First-principles data

With PET-OMAD-S (machine-learned potential), we obtain for chalcopyrite zinc tin arsenide (I-42d) (ε = +2.4% along [110], all other strain components zero) an E(ε) − E(0) of 4.349 meV/atom and a uniaxial stress (+ tensile, − compressive) of 2.298 GPa.
Calculations on In2GaP3 (Immm) with DFT (PBEsol) yield a density of states within about 0.2 eV of the Fermi energy of 0.535 states/eV per atom.
With GLLB-SC, we obtain for HfSn2S6 (C2/m) a harmonic mean of the directional hole effective masses of 0.822 m_e.
Calculations on Al₂Co₂Ir₂CuHf (P-4m2) ((001)-plane biaxial strain: +3%) with DFT (LDA) yield a density of states within about 0.2 eV of the Fermi energy of 0.440 states/eV per atom.
Calculations on Sn₃Pd₂ (P6₃/mmc) ((10-10)-plane biaxial strain: -4.5%) with DFT (PBEsol) yield a density of states within about 0.2 eV of the Fermi energy of 0.311 states/eV per atom, an E(ε) − E(0) of 34.51 meV/atom and an avg. in-plane stress (+ = tension) of -5.862 GPa.
Calculations on BiZn₂CdSb (P-3m1) ((0001)-plane biaxial strain: -1%) with DFT (r2SCAN) yield an ε⊥ (normal to the (0001) plane) of 0.834 %.
Calculations on ZnPtTaLi (F-43m) with HSE12s yield a theoretical E_gap of 1.39 eV.
Calculations on PtAg5 (P-62m) with BEEF-vdW yield a density of states within about 0.2 eV of the Fermi energy of 0.312 states/eV per atom.
Calculations on lithium orthoniobate (I-42m) with MACE-MPA-0+D3(BJ) (machine-learned potential) yield a compression modulus of 67 GPa.
Calculations on GaNi₇As₂ (I4/mmm) ((001)-plane biaxial strain: +1%) with DFT (r2SCAN) yield a unit cell dimension a of 3.670 Å, a c of 18.41 Å, a density of 8.448 g/cc, an average distance from each atom to its closest neighbor of 2.365 Å, a shortest center-to-vertex distance in the Ga coordination polyhedron of 2.498 Å and a longest Ga bond length in the first coordination shell of 2.595 Å.
With DFT (r2SCAN), we obtain for AgZr₂Hf (P4/mmm) ((110)-plane biaxial strain: -2%) an ε⊥ (normal to the (110) plane) of 2.214 %.
With DFT (PBEsol), we obtain for GaFeO₄ (P2₁/c) (remark: not the ground state) a volume per atom of 9.5 Å3/atom.
Calculations on CdCu₂SiS₄ (I-42m) with DFT (PBEsol) yield a volume per atom of 18.8 Å3/atom. Measurements on CdCu2SiS4 (Pmn21) find a volume of 19.24 Å³/atom (diffraction).
With OFR2, we obtain for Ru₄W (I4/m) (in the WAl₄ lattice) a density of states within about 0.2 eV of the Fermi energy of 1.192 states/eV per atom.
With hybrid DFT (HSE06), we obtain for scandium sesquisulfide (Fddd) (pressure: 1.5 GPa) a theoretical E_gap of 1.91 eV. As measured, Sc2S3 (Fddd) at ambient pressure has a band gap of 2.8 eV.
Calculations on LuSrF₅ (C2/c) with BLYP yield a theoretical E_gap of 7.05 eV.
With DFT (LDA), we obtain for Al₃CuIn₃Ge₂ (P-62m) a density of states within about 0.2 eV of the Fermi energy of 0.443 states/eV per atom.
Calculations on SnSi3O6 (R-3) with mBJ yield a harmonic mean of the directional hole effective masses of 0.578 m_e.
With hybrid DFT (HSE06), we obtain for Ga₂Ag₃Ni₃ (Pmmm) (in the Ni₃Cu₃Ga₂ lattice) a Debye temperature (elastic) of 426.9 K.
Calculations on PbIn₂ZnAs₄ (I-42m) with DFT (r2SCAN) yield a ν_VRH of 0.282, a polycrystalline longitudinal sound velocity of 3.976 km s⁻¹, a transverse wave speed cT in a polycrystalline solid of 2.191 km s⁻¹ and a Debye temperature (elastic) of 240.9 K.
With hybrid DFT (HSE06), we obtain for HfTiZr4Sn4 (P4/m) (on the lattice of HfTiZr4Ga4) a theoretical E_gap of 0.00 eV.
With DFT (r2SCAN), we obtain for AgRbSiBr₆ (P312) an electron band mass of 0.81 m_e.
With DFT (r2SCAN), we obtain for Si₅C₂Sn₃ (Cm) a shortest center-to-vertex distance in the Si coordination polyhedron of 1.810 Å and a longest Si bond length in the first coordination shell of 2.744 Å.
Calculations on Zn₃Ga₂RuSc₃ (P-62m) with DFT (r2SCAN) yield a volume per atom of 17.3 Å3/atom.